Computed values

compound & symmetry & system & method & remark & calculated E_gap [eV] & lab value \\
\hline
LaLuScAlO6 & R3 & - & DFT-LDA & - & 3.7 & - \\
WSe₃ & No. 113 & -1.6% (001) biaxial strain & HSE & doubtful: the step to a band edge, which was taken from another method's bands, may not hold here & 0.7 & - \\
InGaAs₂ & No. 156 & - & HSE & - & 0.4 & Ga0.5In0.5As (alloy): band gap 0.8 eV (polycrystal, 100 K, direct, n = 5e16 to 2.5e18 cm-3, photoconductivity) \\
Cd₃Pb₃Se₂Te₄ & No. 156 & - & PBE+D3(BJ) & - & 0.5 & - \\
MoPb₂ & No. 181 & uniaxial strain ∥ [1-100]: -2.25%, transverse dimensions constant & GGA-PBE & - & 0.0 & - \\
Ba3Cd2Sb4 & C2/m & +2% uniaxial strain along [010] & PBE+D3 & - & 0.0 & - \\
Sr₂AlMnO₅F & No. 47 & - & GGA-PBE & not the ground state & 0.0 & - \\
Pb3ZrTi2O9 & Pmm2 & +1.6% biaxial strain in the (001) plane & r²SCAN & - & 2.5 & - \\
α-LiGaO2 & R-3m & - & GW (G0W0@PBEsol) & - & 6.7 & LiGaO2 (Pna21): band gap 5.6 eV (powder, optical band gap) \\
SnGe₆C & No. 156 & uniaxial strain ∥ [0001]: +3%, transverse dimensions constant & GFN1-xTB (tight binding) & - & 0.0 & - \\
HgZn₂SeTe₂ & No. 119 & - & HSE06@PBE & - & 0.8 & - \\
SnSi2O6 & C2 & on the lattice of TiSi2O6 & PBE+SOC & - & 3.3 & - \\
HfSi₂O₆ & No. 21 & - & GLLB-SC & - & 9.3 & - \\
CaIn₂AsP & No. 186 & - & HSE & - & 0.8 & - \\
MgSnO₂ & No. 11 & -1% uniaxial deformation along [010] & r2SCAN0 & - & 3.4 & - \\
In₄Ga₄P₅As₃ & No. 8 & -0.8% uniaxial deformation along [010] & MS2 & - & 0.7 & - \\